PET-OMAD-S (machine-learned potential) run on tetragonal Mo1 P2 Si2 Ta1 (P4mm, no. 99) finished: mean atomic volume = 14.3 Å^3/atom
HSE run on monoclinic Cl1 Cs1 O2 Rb1 (Cm, no. 8) (remark: without LO-TO splitting) finished: highest Γ-point phonon frequency = 1262 cm^-1
rVV10 run on rhombohedral tantalum diselenide (TaSe2) (R-3m, no. 166), -0.75% axial strain in the [11-20] direction finished: mean atomic volume = 23.1 Å^3/atom; vs expt.: unstrained TaSe2 (P63/mmc): volume 21.58 Å³/atom (diffraction)
AM05 run on orthorhombic Ba2 Bi1 Ca1 Na3 P2 (Amm2, no. 38) finished: mean atomic volume = 28.7 Å^3/atom
r²SCAN run on orthorhombic intermetallic Y2Co2Ga (Immm, no. 71) finished: near-Fermi-level density of states (DOS, window half-width ≈ 0.4 eV) = 0.829 states/eV per atom
PET-MAD-S 1.6 (machine-learned potential) run on tetragonal calcium fluoride (CaF2) (P4_2/mnm, no. 136) finished: E − E_fluorite = 87.16 meV per atom
GGA-PBEsol run on tetragonal As1 Lu1 O1 Zn1 (P4/nmm, no. 129) finished: mean atomic volume = 16.2 Å^3/atom
WC run on WC-type tantalum monocarbide, +3.38% shear, axes [11-20] and [1-100] finished: calculated E_gap = 0.00 eV
GGA-PBEsol run on TaAgAl (I4mm) finished: enthalpy of formation = -0.07 eV atom⁻¹
r2SCAN+rVV10 run on cubic ferroferric oxide, at 20 GPa finished: near-Fermi-level density of states (DOS, window half-width ≈ 0.4 eV) = 0.409 states/eV per atom, near-EF spin polarization = -96.48 %
r²SCAN run on MgZn2Se3 (Cmc21), on the lattice of MgZn2S3 finished: wavenumber of the lowest-lying optical phonon at the Brillouin zone centre (negative if imaginary) = 32.33 cm^-1, ε∞ (isotropic average) = 5.532, static refractive index n(0) averaged over directions = 2.352
HSE run on Ba3CaZn4Ge4 (C2/m) finished: calculated E_gap = 0.00 eV